Simulation summary

Formula & Symmetry & System & Theory & Remark & Result & measured \\
\hline
VCuOTe & P4/nmm & - & PBE+U & - & total magnetic moment per atom 0.52 μB per atom & - \\
Bi₇Cs₃Se₁₂ & Cm & [100] axis strained by +2%, remaining dimensions unchanged & PET-OMat-S+D3(BJ) (machine-learned potential) & - & ΔE vs. the undeformed cell 1.792 meV per atom; axial stress under uniaxial loading (tensile positive) 0.847 GPa & - \\
Ni₅PtFe₂ & Pmmm & - & PET-OMat-S (machine-learned potential) & - & bulk modulus 173 GPa & - \\
zinc-blende SnGe & - & shear strain of +2.25% between the [110] and [001] directions & PBE+SOC & - & density of states within about 0.2 eV of the Fermi energy 0.060 states/eV per atom & - \\
InAlN2 & P3m1 & - & GW (G0W0 from PBE) & - & theoretical band gap Eg 1.71 eV & Al0.5In0.5N (alloy, wurtzite, P63mc): optical gap 2.56 eV (film, sputtered on sapphire, degenerate n-type 10^20-10^21 cm-3, Burstein-Moss shifted) \\
WTa & I4₁/amd & - & MACE-MPA-0 (machine-learned potential) & - & average volume per atom 17.0 Å³ per atom & - \\
Hf₄CN₃ & Pm3̄m & ε_biax = +1% in the (001) plane, all other strains zero & r2SCAN+rVV10 & - & theoretical band gap Eg 0.00 eV & - \\
SnCoCu₂ & Fm3̄m & at a pressure of 8 GPa & r²SCAN & doubtful: the run may have ended in a false, metastable or unconverged electronic or spin state & unit-cell edge length a 5.922 Å; calculated density 9.746 g/cc; mean nearest-neighbour (NN) spacing 2.564 Å; shortest Cu–neighbor distance in the first coordination shell 2.564 Å; longest Cu–neighbour distance in the first coordination sphere 2.564 Å & SnCoCu2 (Cu2AlMn type (L21), Fm-3m) at ambient pressure: a = 5.98 Å \\
SnCdSb₂ & P3m1 & +2% strain applied along the [0001] axis & GGA-PBEsol & - & mean transverse normal strain -0.514 % & - \\
Ni₂P₂S₃Se₃ & R3 & - & r2SCAN+rVV10 & - & total magnetic moment per atom 0.00 μB per atom & - \\
ZnPbS₂ & P6̄m2 & - & rVV10 & doubtful & mh* (harmonic average over directions) 1.066 mₑ & - \\
Ba3ZrHf2O9 & P4/mmm & - & GGA-PBEsol & - & bulk modulus 167 GPa & - \\
B2 RuZr & - & at a pressure of 4 GPa & GGA-PBEsol & - & unit-cell edge length a 3.212 Å; calculated density 9.639 g/cc; mean nearest-neighbour (NN) spacing 2.781 Å; shortest Ru–neighbor distance in the first coordination shell 2.781 Å; longest Ru–neighbour distance in the first coordination sphere 2.781 Å; ΔV/V0 -1.899 % & RuZr (Pm-3m) at ambient pressure: a = 3.25 Å (diffraction) \\
GeSc2SeTe3 & Imm2 & +3% uniaxial strain along [001] & GGA-PBEsol & - & ΔE vs. the undeformed cell 6.679 meV per atom; axial stress under uniaxial loading (tensile positive) 2.188 GPa & - \\
ZrSiC₂ & P6₃mc & -0.75% strain applied along the [0001] axis & r²SCAN & - & static dielectric constant ε0 17.5 & - \\
ReSTe & R3m & - & PBE+D3(BJ) & - & density of states within about 0.2 eV of the Fermi energy 0.612 states/eV per atom; average Fermi velocity 4.118 10⁵ m/s & - \\
CuCdF₃ & P2/m & at the lattice parameters of CaCuF₃ & GGA-PBE & - & mean nearest-neighbour (NN) spacing 1.993 Å; average distance from the Cd site to its 6 nearest neighbors 2.292 Å & - \\
Mo₇W & P2/m & - & GGA-PBEsol & - & density of states within about 0.2 eV of the Fermi energy 0.628 states/eV per atom & - \\
TiPbO₃ & Pm3̄m & at the lattice parameters of PbHfO₃ & GLLB-SC & - & theoretical lowest direct bandgap 3.199 eV & - \\
AlIn₂ScO₆ & R3 & [11̄00] axis strained by +3%, remaining dimensions unchanged & SevenNet-l3i5+D3(BJ) (machine-learned potential) & - & ΔE vs. the undeformed cell 9.326 meV per atom; axial stress under uniaxial loading (tensile positive) 8.553 GPa & - \\
CuCrAs & P6̄2m & - & DFT-LDA & not the ground state; doubtful: it includes the strain energy of another functional's geometry & formation energy per atom 0.26 eV per atom & - \\
MnFe2 & Fmmm & - & MEAM (force field) & - & Hill-averaged shear modulus GH 74.23 GPa; isotropic Young's modulus in the Voigt–Reuss–Hill (VRH) scheme 193.1 GPa; Poisson's ratio (Voigt–Reuss–Hill average) 0.301; polycrystalline longitudinal elastic wave velocity vl 5.797 km s⁻¹; S-wave velocity of the polycrystalline material 3.094 km s⁻¹; Debye characteristic temperature from elastic data 450.8 K & - \\
TiSe₂ & Pa3̄ & at a pressure of 2 GPa & DFT-LDA & - & theoretical band gap Eg 0.00 eV & TiSe2 (1T, normal (undistorted) phase, P-3m1) at ambient pressure: band gap 0.08 eV (single crystal, ARPES) \\
Sn₂Si₂CGe₃ & R3m & (0001) in-plane biaxial strain of -2% & GGA-PBEsol & - & average volume per atom 20.8 Å³ per atom & - \\
Cs₂FI & R3̄m & at a pressure of 4.5 GPa & GGA-PBE & - & static dielectric constant ε0 6.1 & - \\
PbSe & F-43m & - & RPBE & - & theoretical lowest direct bandgap 1.353 eV & PbSe (rocksalt, Fm-3m): smallest direct gap 0.29 eV (300 K) \\
AlFeMnAs & P2₁ & +1% strain applied along the [100] axis & DFT-LDA & - & theoretical band gap Eg 0.00 eV & - \\
NiSi₂ & Fm3̄m & at a pressure of 16 GPa & GFN1-xTB (tight binding) & - & average volume per atom 13.2 Å³ per atom & NiSi2 (Fm-3m) at ambient pressure: volume 13.17 Å³/atom (diffraction) \\
PbAu₂BaO₄ & C2/m & (001) in-plane biaxial strain of +1.5% & GGA-PBE & - & average volume per atom 20.5 Å³ per atom & - \\
Zn₅MgO₆ & Cm & (001) in-plane biaxial strain of -2.25% & MACE-MPA-0+D3(BJ) (machine-learned potential) & - & ΔE vs. the undeformed cell 6.465 meV per atom; mean in-plane stress (negative in compression) -3.838 GPa & - \\
SnWO5 & Amm2 & - & PET-OMat-S (machine-learned potential) & without LO-TO splitting & highest Γ-point phonon frequency 862 cm⁻¹ & - \\
MoWSe4 & - & sheet & GGA-PBE & - & mean nearest-neighbour (NN) spacing 2.543 Å; z_max − z_min of the atomic positions 3.348 Å; unit-cell edge length a 3.320 Å; unit cell dimension b 5.751 Å; average distance from the W site to its 6 nearest neighbors 2.545 Å & - \\